Within TASK, AgNSiO (Cmcm) is found to have a density of electronic states g(E) within roughly 0.2 eV on either side of the Fermi level of 0.304 states/eV per atom.
Within PBEsol, Cd₂Mn₂SSe₃ (P1) is found to have a largest local magnetic moment (spin contribution) of 4.128 μ_B.
ZrNiSi (zirconium nickel silicide) (P-62m) (in the unit cell of ZrRuSi) was studied in vdW-DF-C09, where its density of electronic states g(E) within roughly 0.2 eV on either side of the Fermi level equals 0.514 states/eV per atom.
carbon diselenide (CSe₂) (Pa-3) was studied in mBJ, where its hole effective mass m_h* harmonically averaged over directions equals 1.398 m_0.
Ti5In11 (P4mm) was studied in r2SCAN, where its average volume per atom equals 20.5 Å³/atom.
Cs₂InSb (cesium indium antimonide) (P2₁/m) (ε_[010] = -1%, uniaxial) was studied in HSE06, where its unit-cell edge length a equals 7.909 Å, its lattice parameter b equals 4.618 Å, its unit-cell edge length c equals 11.43 Å, its density equals 4.194 g/cm3, its average nearest-neighbor distance equals 3.416 Å and its shortest In–X distance (X in the first shell) equals 2.917 Å.
K2MoOCl5 (I4mm) was studied in MACE-MPA-0 (machine-learned potential) (remark: without LO-TO splitting), where its top zone-centre optical mode equals 876 cm^-1.
Within r2SCAN, Be₂Hg₃S₄Se (Imm2) is found to have a formation enthalpy of -0.50 eV atom⁻¹.
Within r2SCAN, Pd6SbTe2 (I4mm) is found to have a unit-cell edge length a of 4.125 Å, a unit-cell edge length c of 20.30 Å, a density of 9.768 g/cm3 and an average nearest-neighbor distance of 2.700 Å.
NaBrF₂ (R-3m) was studied in HSE06, where its photon energy at which the absorption coefficient reaches 10 μm⁻¹ equals 6.695 eV, its R(589 nm) equals 4.712 %, its refractive index at 589 nm equals 1.554 and its extinction coefficient κ (λ = 589 nm) equals 0.000.
intermetallic MnAu₃Al (P2₁/m) was studied in PBEsol, where its calculated energy band gap equals 0.00 eV.
Within PBEsol, Mg2GdAg (I4/mmm) (at 4.5 GPa) is found to have a (V − V_0)/V_0 of -7.088 %.
Within PBEsol+SOC, intermetallic CrPt₆Cu (Fm-3m) (at 6 GPa) is found to have a density of electronic states g(E) within roughly 0.2 eV on either side of the Fermi level of 1.044 states/eV per atom, a largest local magnetic moment (spin contribution) of 2.268 μ_B and a largest absolute orbital contribution to an atom's magnetic moment of 0.075 μ_B.
FeCoPt (P63/mmc) was studied in MACE-MPA-0 (machine-learned potential), where its Voigt–Reuss–Hill shear modulus equals 99.62 GPa, its Young's modulus E in the Hill approximation equals 257.9 GPa, its elastic modulus C11 equals 344.4 GPa, its elastic modulus C12 equals 135.5 GPa, its elastic modulus C13 equals 114.6 GPa and its elastic modulus C33 equals 471.6 GPa.
C₁₄H₄S₁₂ (P-1) was studied in mTASK (remark: doubtful), where its CBM effective mass equals 2.46 m_0.
Te2Se (P63mc) (+1.5% uniaxial strain along [0001]) was studied in r2SCAN+rVV10, where its strain energy equals 0.493 meV atom⁻¹ and its σ (uniaxial, tension positive) equals 0.372 GPa.
intermetallic Co₂Cu₅Ni₅ (C2/m) was studied in EAM (force field), where its average volume per atom equals 11.3 Å³/atom.
CuTiF6 (I4/m) was studied in optB88-vdW, where its largest local magnetic moment (spin contribution) equals 0.738 μ_B.
AlGaO₃ (aluminum gallium oxide) (C2/c) was studied in PBEsol, where its CBM effective mass equals 0.32 m_0.
Within r2SCANh, Sr₂CrTaO₆ (strontium chromium tantalum oxide) (P4/mbm) (remark: not the ground state) is found to have a calculated energy band gap of 1.63 eV.
C3Te8 (P-1) (at 1 GPa) was studied in HISS+SOC, where its calculated energy band gap equals 0.83 eV.
Within PBEsol+DMFT, MnFe2Sn3 (Cmmm) is found to have a largest screened d-shell local moment in the paramagnetic phase of 2.918 μ_B and a largest instantaneous d-shell magnetic moment of 3.205 μ_B.
Within r2SCAN, Zr5BSn3 (P63/mcm) (+1% uniaxial strain along [1-100], other dimensions held) is found to have an average nearest-neighbor distance of 2.725 Å, a shortest Sn–X distance (X in the first shell) of 2.973 Å and a d_max from Sn to its first coordination shell of 3.731 Å.
In₂S₂Se (R-3m) was studied in rev-vdW-DF2, where its incompressibility equals 39 GPa.
Within HSE06, RbZnAuTe₂ (rubidium zinc gold telluride) (Cmme) ((010) in-plane biaxial strain of -2.4%) is found to have a calculated energy band gap of 2.26 eV.
When unstrained InS (orthorhombic, Pnnm) is measured, the smallest direct gap is 2.58 eV (single crystal, 10 K, optical absorption). indium(II) sulfide (InS) (Pnnm) (ε = +3% along [100], all other strain components zero) was studied in DD-RSH-CAM, where its calculated lowest direct bandgap equals 2.786 eV.
Within PBEsol, intermetallic Ca₃RhCu (P2₁/m) ((100) in-plane biaxial strain of +1.6%) is found to have a strain energy of 2.464 meV atom⁻¹ and a mean biaxial stress (tension positive) of 1.105 GPa.
Sc6AsP2Sb3 (C2/m) was studied in HSE12s+SOC, where its density of electronic states g(E) within roughly 0.4 eV on either side of the Fermi level equals 0.151 states/eV per atom.
Within r2SCAN+SOC, Zr₂W₂N₃ (zirconium tungsten nitride) (C2/m) is found to have a density of electronic states g(E) within roughly 0.2 eV on either side of the Fermi level of 0.245 states/eV per atom.
Sc2VAsO8 (Amm2) (+2.25% biaxial strain in the (001) plane, other dimensions held) was studied in HSE06 (remark: doubtful: two programs disagree under PBEsol), where its strain energy equals 8.997 meV atom⁻¹.
Experimentally, unstrained PbS (Fm-3m) has an electron mass of 0.1 m_e. lead monosulfide (PbS) (P6₃mc) ((0001) in-plane biaxial strain of +1%) was studied in GLLB-SC, where its CBM effective mass equals 0.26 m_0.
Mg₂CdZnTe₄ (magnesium cadmium zinc telluride) (I-42m) was studied in HSE06, where its configurational energy (P-4m2 ordering taken as zero) equals -2.758 meV atom⁻¹.